DFT results

Compound & Symmetry & System & observed & Theory & Remark & Result \\
\hline
GeSb₂Te₄ & R3m & - & - & LDA & - & volume 29.8 Å³ per atom \\
(112̄0) InGaSbAs surface & R3m & 10.8-Å-thick slab & - & r²SCAN & - & ionization potential 4.90 eV \\
low cristobalite (SiO₂) & - & (001) face, 10.6-Å-thick slab & SiO2 (amorphous): ionisation energy 9.4 eV & PBEsol & - & ionization potential 8.08 eV \\
HfMoN₂ & P6̄m2 & - & - & PBE & - & elastic Debye temperature 592.3 K \\
ScCu₂AlO₄ & C2/m & - & - & PBEsol & - & calculated widest gap near the Fermi level 2.017 eV; calculated gap between filled and empty levels 2.017 eV \\
Pt & Fm-3m & (001) surface, 9.8 Å film & Pt (Fm-3m): work function 5.32 eV (effective work function) & PBE & - & work function 5.48 eV \\
CsLaZnTe₃ & Cmcm & - & a = 4.536, b = 16.62, c = 12.085 Å (153 K, diffraction, on the paper's own axes), density 5.248 g/cm³ (orthorhombic, 153 K, calculated from X-ray cell) & PBE & - & lattice constant a 4.601 Å; lattice constant b 17.26 Å; lattice constant c 12.25 Å; density 4.916 g/cm³; mean distance to the nearest neighbour 2.996 Å; mean distance from La to its 6 nearest neighbours 3.228 Å \\
VCrBr₅Cl & - & free-standing 2D crystal & - & MS2 & - & net moment 0.62 μB per atom \\
MoIrCuAl₆ & Cm & gold replacing copper (AuCu), 1 of 4 replaced & - & LDA & - & substitution energy -0.81 eV \\
CoPd2Ni & P4/mmm & Cu substituting for Co, 25% Cu & - & optB88-vdW & - & density of states within about 0.4 eV of the Fermi level 1.337 states/eV per atom; spin polarisation near the Fermi level -62.03 %; net spin moment of the cell 10.96 μB; largest spin moment on one atom 1.953 μB \\
(001) SnS₂ surface & Fd3̄m & 7.8-Å-thick slab & - & PET-OMat-S (machine-learned potential) & - & surface energy 0.29 J/m² \\
Ta₂Mo₂AsP₃ & Cm & neutral arsenic-on-phosphorus antisite (AsP) (site 3 of 3), 24 atoms per supercell, pure elements as reference & - & PBEsol & - & defect formation energy 0.86 eV \\
GeSi5 & Imm2 & - & - & PBE & - & lattice constant a 3.905 Å; lattice constant b 11.71 Å; lattice constant c 5.517 Å; density 2.806 g/cm³; mean distance to the nearest neighbour 2.377 Å; shortest distance between two atoms other than H 2.369 Å \\
Ta5NbN6 & Pm & neutral N vacancy (site 6 of 6), 24-atom cell & - & r²SCAN & - & density of states within about 0.4 eV of the Fermi level 0.213 states/eV per atom \\
AlBAs₂ & P4̄m2 & silicon replacing boron (SiB), 12.5% Si-doped & - & PBEsol & - & calculated widest gap near the Fermi level 0.496 eV; calculated gap between filled and empty levels 0.000 eV \\
AuInSn₂ & - & (110)-oriented film, about 7 Å thick, orientation given in the ordered crystal's axes, with copper in place of the outermost indium & - & PBE & doubtful & density of states within about 0.2 eV of the Fermi level 0.558 states/eV per atom \\